Computed values

crystal, symmetry, case, lab value, theory, result
Ag2GaBO4, Pc, -, -, r2SCAN+rVV10, volume 11.2 Å³ per atom
Ga5Nd3O14Si, "P3, #143", -, -, r²SCAN, "largest coupling of a longitudinal thickness vibration 12.3 %; largest longitudinal piezoelectric strain coefficient 9.1 pC/N; largest longitudinal piezoelectric stress coefficient 2.80 C/m²; largest transverse coefficient e31,f of a clamped film 1.78 C/m²; largest longitudinal piezoelectric voltage coefficient 46.8 mV m/N; largest harvesting figure e31,f²/ε 12.6 GPa"
ordered W0.25Mo0.75, "Ibam, #72", -, -, "r2SCAN, with independent particles", film's extinction coefficient k at 193 nm 3.09; film's refractive index n at 193 nm 1.09; thickness for an optical density of 3 at 193 nm 35 nm
CaCd2Sb2, "P-3m1, #164", -, volume 28.44 Å³/atom (diffraction), r²SCAN, volume 28.9 Å³ per atom
SrGeO3, Pm-3m, -, smallest direct gap 3.5 eV (cubic perovskite), HSE06, calculated least direct gap 2.69 eV
CuNi6Ti, "P4/mmm, #123", (001) facet, -, r²SCAN, surface energy 2.54 J/m²
Gd2O5Zr, "Pnma, #62", (210) facet, -, r²SCAN, ionization potential 6.11 eV
BaO2Tl2, "R-3m, #166", -, -, HSE06, calculated least direct gap 2.58 eV
AcAlO3, Pm-3m, -, -, r²SCAN, density 8.71 g/cm³; energy above competing phases -111 meV/atom; cohesive energy 6.72 eV/atom
ordered In0.25Al0.75N, "Cm, #8", "start: r²SCAN, carriers: holes", -, "G0W0 from r2SCAN, with spin-orbit coupling where it matters, averaged at 300 K, over all directions", mean hole mass by G0W0 1.30 mₑ
In3Nb13, "Fm-3, #202", (321) facet, -, r²SCAN, surface energy 2.25 J/m²
K4SnSe4, Pnma, -, -, r2SCAN+rVV10, bulk modulus 17 GPa